DFT results

As3 Be2 Ge2 P1 (210) (C2)
functional: r²SCAN
surface formation energy: 1.02 J/m2

Mn2Co3Al (Cmmm), (131) surface
functional: RPBE
work function φ: 4.51 eV

O7 Si2 Tl6 (P3̄), neutral O vacancy, O-rich
functional: r²SCAN+rVV10
energy of formation: 4.95 eV

wurtz-stannite Cu₂CdSiSe₄
functional: r²SCAN+rVV10
bulk modulus B: 70 GPa

zircon (ZrSiO₄), (100) surface plane
functional: r²SCAN
energy of adsorption E_ad of H bound to an anion: 1.43 eV

As2 Ba1 Cu4 (0001) (R3̄m)
functional: r²SCAN
remark: perhaps lowered by a distortion
surface formation energy: 0.90 J/m2

Se1 Te3 Zn4 (P4̄3m), interstitial Fe atom
functional: the study of a defect (r²SCAN+rVV10, against HSE06's band edges)
defect formation enthalpy at mid-gap E_F under the growth conditions most favourable to the defect: 2.14 eV
ΔE_f of the interstitial (E_F at mid-gap, μ of the pure element): 2.14 eV

Al5 Ca1 (213̄1) (P6/mmm)
functional: r²SCAN+rVV10
work function φ: 3.91 eV

rutile SnO2 (P42/mnm), (110) surface
functional: HSE06, as a correction to r²SCAN+rVV10
ionisation energy calculated with HSE06: 9.24 eV
E_vac − E_C (HSE06): 6.11 eV
measured: SnO2 (P42/mnm): electron affinity = 4.8 eV; SnO2 (rutile, P42/mnm): ionisation energy = 8.5 eV

Hf6Al7 (R-3m), (0001) surface
functional: RPBE
hydrogen adsorption energy calculated with the RPBE functional: -0.52 eV

Er5 Pd2 Sc2 Te2 (Imm2)
functional: r²SCAN
ρ_calc: 8.40 g cm⁻³
energy relative to the most stable decomposition products: 18 meV/atom
DOS at E_F: 0.77 per eV per atom

Ge1 S2 Sc4 (R3̄m)
functional: r²SCAN
V/N: 20.1 Å³/atom

Mg2 Sc1 (Cmcm)
functional: r²SCAN
V/N: 23.2 Å³/atom

α-germanium(II) telluride (R3m)
functional: r²SCANh
calculated band gap E_g: 0.84 eV
measured: optical gap = 0.8 eV (crystalline, approximate absorption edge, probably Burstein-shifted above the true gap)

InTe5 (Cm)
functional: r²SCAN+rVV10
E_form: -0.08 eV atom⁻¹

Nb1 Tc1 Zr1 (I4mm)
functional: r²SCAN
net spin moment: 0.00 μB/atom

Ga7Si8AsO28 (P1)
functional: HSE
calculated fundamental gap including spin–orbit effects: 4.72 eV

Hf5 Si3 (P6₃/mcm)
functional: r²SCAN+rVV10
V/N: 18.2 Å³/atom

Sb1 Te3 Th4 (P4/mmm)
functional: r²SCAN
G: 53 GPa
E-modulus: 131 GPa

ScCoGe (P-62m)
functional: r²SCAN
remark: the magnetic order is undecided
net spin moment: 0.12 μB/atom

Cd1 Cu2 S1 Se3 Si1 (Cm)
functional: r²SCANh
calculated smallest direct band-gap energy E_g,dir: 1.60 eV
calculated fundamental gap including spin–orbit effects: 1.57 eV
ρ_calc: 5.18 g cm⁻³
energy relative to the most stable decomposition products: 6 meV/atom

Mg4 Se3 Te1 (R3m)
functional: r²SCAN+rVV10
ρ_calc: 3.45 g cm⁻³
energy relative to the most stable decomposition products: 37 meV/atom
cohesive energy (E_coh): 3.56 eV atom⁻¹

Co4 Fe3 (I4/mmm)
functional: r²SCAN
rms group velocity of electrons at the Fermi energy: 7.41 10⁵ m/s
ω_p (E ∥ a): 6.86 eV
b-axis plasma energy ħω_p: 6.86 eV
unscreened plasma frequency along c: 6.68 eV

Bi3 Cu1 Zr5 (P6₃/mcm)
functional: GGA-PBEsol
bulk modulus B: 116 GPa